{"compound": "Ta₂Hf₂N₃", "space_group": "R3̄m, No. 166", "system": "no spin", "method": "r²SCAN", "energy of formation [eV/atom]": -1.4}
{"compound": "KCuSe", "space_group": "P-6m2", "method": "r²SCAN", "energy of formation [eV/atom]": -0.8}
{"compound": "Ru₄BaB₄", "space_group": "P4₂/n, No. 86", "method": "GGA-PBE", "energy of formation [eV/atom]": -0.2}
{"compound": "Ni₂NaKH₆", "space_group": "P6₃/mmc, No. 194", "method": "r²SCAN", "energy of formation [eV/atom]": -0.2}
{"compound": "V₂MgH₇", "space_group": "I4mm, No. 107", "method": "r²SCAN", "energy of formation [eV/atom]": -0.2}
{"compound": "Rb2Pt3Se4", "space_group": "C2/m", "method": "HSEsol", "energy of formation [eV/atom]": -0.7}
{"compound": "CrTmTeO₆", "space_group": "P3̄1c, No. 163", "method": "r2SCAN+rVV10", "energy of formation [eV/atom]": -2.4}
{"compound": "Pt₂NaK₃As₄", "space_group": "Pc, No. 7", "method": "r2SCAN+rVV10", "energy of formation [eV/atom]": -0.6}
{"compound": "Ti₃Mn₂LiO₈", "space_group": "R3m, No. 160", "method": "r²SCAN", "energy of formation [eV/atom]": -2.8}
{"compound": "Bi₂LaK₃", "space_group": "I4̄2d, No. 122", "method": "r2SCAN+rVV10", "energy of formation [eV/atom]": -0.7}
{"compound": "OsAsTe", "space_group": "P2₁/c, No. 14", "system": "no spin", "method": "r²SCAN", "energy of formation [eV/atom]": -0.3}
{"compound": "aluminum nitride", "method": "HSE", "energy of formation [eV/atom]": -1.5, "observed": "formation enthalpy -318 kJ/mol (298 K, Kubaschewski thermochemical tables)"}
{"compound": "Nb₂Ta₃S₂", "space_group": "I4/mmm, No. 139", "method": "r2SCAN+rVV10", "energy of formation [eV/atom]": -0.7}
{"compound": "IrSi₃BP₄", "space_group": "P1, No. 1", "method": "GGA-PBE", "energy of formation [eV/atom]": -0.5}
{"compound": "RbCsO", "space_group": "P2₁/m, No. 11", "method": "r²SCAN", "energy of formation [eV/atom]": -1.1}
{"compound": "Ga₄Mo", "space_group": "Im3̄m, No. 229", "method": "r²SCAN", "energy of formation [eV/atom]": -0.2}
{"compound": "Mn₃Se₄", "space_group": "Fd3̄m, No. 227", "method": "r2SCAN+rVV10", "energy of formation [eV/atom]": -0.8}
{"compound": "CsCuAl2S4", "space_group": "Pma2", "method": "HSE", "energy of formation [eV/atom]": -1.1}
{"compound": "YbCeCsF₆", "space_group": "F4̄3m, No. 216", "method": "r2SCAN+U", "energy of formation [eV/atom]": -3.9}
{"compound": "LaFeNi8Zn4", "space_group": "I4/mcm", "method": "r²SCAN", "energy of formation [eV/atom]": -0.2}
{"compound": "Au₂Mn", "space_group": "Pnma, No. 62", "method": "r²SCAN", "energy of formation [eV/atom]": -0.2}
{"compound": "MnAgCl₄", "space_group": "Fdd2, No. 43", "method": "r2SCAN+U", "energy of formation [eV/atom]": -1.0}
{"compound": "AuSrLiGe", "space_group": "F4̄3m, No. 216", "method": "GGA-PBE", "energy of formation [eV/atom]": -0.4}
{"compound": "VLaSrO₄", "space_group": "I4mm, No. 107", "method": "GGA-PBEsol", "energy of formation [eV/atom]": -3.0}